At the LDA level, Nb2SSe2Te in P3m1 (P3m1 order with 8% unlike pairs) shows a computed electronic band gap of 0.00 eV.
According to GW (G₀W₀@PBE), Mg3SSe2 in P3m1 (-0.5% uniaxial strain along [11-20]) has a computed electronic band gap of 3.87 eV.
According to LDA, Cu in Fm-3m (-0.8% biaxial strain in the (001) plane) has a computed electronic band gap of 0.00 eV. Measurements on unstrained Cu (Fm-3m) find a band gap of 0 eV (a metal, no gap).
At the PBE+D3 level, Ga4Al3P7 in R3m (-1% biaxial strain in the (0001) plane) shows a computed electronic band gap of 1.53 eV.
According to SCAN, Ru5Pt3 in P-6m2 (+2.4% biaxial strain in the (0001) plane, other dimensions held) has a computed electronic band gap of 0.00 eV.
According to HSE06@PBE, Mg2GeSiN4 in Pc (-2% uniaxial strain along [100]) has a computed electronic band gap of 5.03 eV.
At the HSE06@PBE level, KTlAl2F8 in Cmmm (+2% biaxial strain in the (001) plane, other dimensions held) shows a computed electronic band gap of 6.44 eV.
At the r2SCAN+rVV10 level, HfZrCN in P3m1 (+2.4% uniaxial strain along [1-100]) shows a computed electronic band gap of 0.00 eV.
At the r²SCAN level, PdNi in Fd-3m shows a computed electronic band gap of 0.00 eV.
According to GW (G₀W₀@PBE), GaBN2 in Pmm2 has a computed electronic band gap of 3.74 eV.
At the rev-vdW-DF2 level, LiF in I4/mmm shows a computed electronic band gap of 6.94 eV. Measurements on LiF (NaCl structure, Fm-3m) find a band gap of 13.6 eV.
According to HSE, InGa2NAs2 in P3m1 has a computed electronic band gap of 0.00 eV.
At the WC level, OsAgS3 in R3c shows a computed electronic band gap of 0.00 eV.
According to SCAN, Cd2SeTe in P3m1 has a computed electronic band gap of 0.50 eV.
At the MS2 level, LaBiAl2O6 in P-3m1 shows a computed electronic band gap of 2.22 eV.
At the LAK level, a sheet of GeBi2STe3 (+4.5% uniaxial strain in its plane, at right angles to a shortest lattice vector) shows a computed electronic band gap of 0.33 eV.
According to GGA-PBEsol, MgCd2SnS4 in P3m1 has a computed electronic band gap of 1.02 eV.
According to HSE06@PBE, CaSnO3 in R3m (at 16 GPa) has a computed electronic band gap of 4.88 eV. In experiments on CaSnO3 (Pnma) at ambient pressure, the band gap is 4.4 eV (powder, diffuse reflectance).
At the LDA level, Sn2GeSi in Cm (+0.8% uniaxial strain along [100]) shows a computed electronic band gap of 0.00 eV.
According to HSE06@PBE, tetragonal ZrOS in P4/nmm (-1.5% biaxial strain in the (001) plane) has a computed electronic band gap of 1.76 eV.
At the GGA-PBEsol level, Co3Ir in Pmm2 shows a computed electronic band gap of 0.00 eV.
At the rSCAN level, In2NP in P3m1 shows a computed electronic band gap of 0.00 eV.
At the GGA-PBE level, Ge3Si3N8 in Imm2 (+0.75% biaxial strain in the (100) plane) shows a computed electronic band gap of 2.09 eV.
At the GW (G₀W₀@PBE) level, LiAlF4 in Cmmm shows a computed electronic band gap of 12.13 eV.